Within r2SCAN+rVV10, Ca₃PbTe₄ (#47) is found to have a volume of 32.7 Å³ per atom.
Within r2SCAN+D4, ZrTe₂S (201) (#11) is found to have a work function of 4.28 eV.
Within DFT-r2SCAN, KVO₃ (#28) is found to have a formation energy of -2.51 eV per atom. When KVO3 (orthorhombic, Pbcm) is measured, the formation enthalpy is -1170 kJ/mol, or -2.425 eV/atom.
behierite (TaBO₄) (temperature: 300) was studied in Boltzmann equation in r2SCAN, where its mean lattice thermal conductivity at 300 K by the Boltzmann equation in r2SCAN equals 46.06 W/(m K), its lattice thermal conductivity in r2SCAN at 300 K in the worst direction equals 43.1 W/(m K), its ratio of the best direction's lattice thermal conductivity to the worst's at 300 K by the Boltzmann equation in r2SCAN equals 1.20, its mean width of the phonons, as a share of their frequency, at 300 K by the Boltzmann equation in r2SCAN equals 0.65 % and its share of the lattice thermal conductivity that is tunnelling between modes at 300 K by the Boltzmann equation in r2SCAN equals 0.99 %.
Li₃MgHf₁₂N₁₆ (#38) was studied in DFT-r2SCAN, where its shear modulus equals 185 GPa and its Young's modulus equals 446 GPa.
Within DFT-r2SCAN, B2 NiAl (221) (#221) (NM calculation) is found to have a work function of 4.61 eV. Measurements on NiAl (Pm-3m) find a work function of 4.8 eV (single crystal, (110) face).
Within r2SCAN+rVV10, defect chalcopyrite ZnGa₂Se₄ is found to have a net magnetic moment of 0.00 μB per atom.
Within r2SCAN, from the elastic constants, 2H-CuAlO₂ (#194) is found to have a longitudinal sound speed of a polycrystal of 7.72 km/s, a shear sound speed of a polycrystal of 4.15 km/s and a Debye temperature from the elastic constants of 622 K.
Within DFT-r2SCAN, CoRu₂B (100) (#62) is found to have a surface energy of 2.71 J/m².
Ti₃NbN₄ (#160) was studied in isotropic Eliashberg theory in r2SCAN, where its superconducting temperature by isotropic Eliashberg theory equals 3.6 K.
CsAuGe₂Cl₆ (#205) was studied in DFT-r2SCAN, where its shear modulus equals 4 GPa and its Young's modulus equals 11 GPa.
Hf₂Au₃ (#139) was studied in G0W0@r2SCAN, where its lifetime of electrons at 2 eV by G0W0 equals 4.1 fs, its inelastic mean free path of electrons at 2 eV by G0W0 equals 1.7 nm, its inelastic mean free path of electrons at 5 eV by G0W0 equals 0.6 nm, its lifetime of holes at 2 eV by G0W0 equals 4.1 fs and its inelastic mean free path of holes at 2 eV by G0W0 equals 2.3 nm.
Within a learned potential, Lu₃SiSe₂ (#71) (pair: Se Si) is found to have a cost of the cheapest exchange of two atoms by a learned potential, in cells that it relaxed and DFT didn't of 0.40 eV and a height of the lowest other order in the smallest cells, or in any if it lies clearly below the crystal, by a learned potential, in cells that it relaxed and DFT didn't of 41 meV per atom.
The (10-10) surface of Cu2InGaO4 (P-3m1) was studied in DFT-r2SCAN, where its surface energy equals 0.68 J/m².
laitakarite (Bi₄Se₂S) was studied in r2SCAN+rVV10, from the Fermi surface, where its mean plasma frequency equals 1.12 eV.
Ti₃N₃F₂ (#139) was studied in DFT-r2SCAN, where its density equals 4.37 g/cm³, its energy above competing phases equals 21 meV/atom, its cohesive energy equals 6.15 eV/atom and its states at Fermi level equals 0.32 per eV per atom.
The (110) surface of ZnGa2GeN4 (I-4) was studied in DFT-r2SCAN (remark: may be polar), where its surface energy equals 2.19 J/m².
Cu₂BeSiSe₄ (#7) was studied in DFT-HSE06, where its computed band gap equals 2.41 eV.
Li₃In₇ (#186) was studied in DFT-r2SCAN, where its density equals 5.93 g/cm³, its energy above competing phases equals 95 meV/atom, its cohesive energy equals 2.30 eV/atom and its states at Fermi level equals 0.40 per eV per atom.
Al₃BC (#62) was studied in DFT-HSE06, where its computed least direct gap equals 1.31 eV.
Within DFT-r2SCAN, HfSn6S8 (Fm-3m) is found to have a density of 5.03 g/cm³, an energy above competing phases of 73 meV/atom and a cohesive energy of 3.99 eV/atom.
Ba₂IrB (#63) was studied in optB86b-vdW, where its volume equals 36.1 Å³ per atom.
Within isotropic Eliashberg theory in r2SCAN, V₄CP₃ (#194) (spin-orbit: if heavy) is found to have a superconducting temperature by isotropic Eliashberg theory in r2SCAN, with any correction for spin-orbit coupling of 0.0 K.
Within DFT-PBEsol, Mg5Zr2Sb4 (P-4m2) is found to have a density of 4.95 g/cm³, an energy above competing phases of 39 meV/atom and a states at Fermi level of 0.23 per eV per atom.